r2SCAN+rVV10 run on monoclinic CsLiZnCl₄ (space group P2₁/m, #11) finished: computed least direct gap = 5.00 eV
HSE06 hybrid DFT run on neptunocene (C₁₆H₁₆Np) finished: computed least direct gap = 2.83 eV
HSE06 hybrid DFT run on K3AgMgCl6 (space group R-3m) finished: computed least direct gap = 4.91 eV, computed band gap with spin-orbit coupling = 4.84 eV
HSE06 hybrid DFT run on monoclinic SrAg₂GeSe₂S₂ (space group C2, #5) finished: computed least direct gap = 1.23 eV, computed band gap with spin-orbit coupling = 1.07 eV
r2SCAN+rVV10 run on Cs2SnI5Br (space group I4mm) finished: computed least direct gap = 0.36 eV, computed band gap with spin-orbit coupling = 0.28 eV; vs experiment: Cs2SnI5Br (alloy, Fm-3m): optical gap 1.38 eV (film, UV-vis-NIR absorption edge)
HSE06 hybrid DFT run on monoclinic Ba₂Cu₂Cd₂S₅ (space group C2/m, #12) finished: computed least direct gap = 2.19 eV, computed band gap with spin-orbit coupling = 2.18 eV; vs experiment: band gap 2.21 eV (UV-vis diffuse reflectance)
r2SCAN meta-GGA run on SnP4O12 (space group C2/c) finished: computed least direct gap = 4.08 eV, computed band gap with spin-orbit coupling = 4.09 eV
HSE06 hybrid DFT run on monoclinic Ba₂EuCl₇ (space group P2₁/c, #14) finished: computed least direct gap = 1.98 eV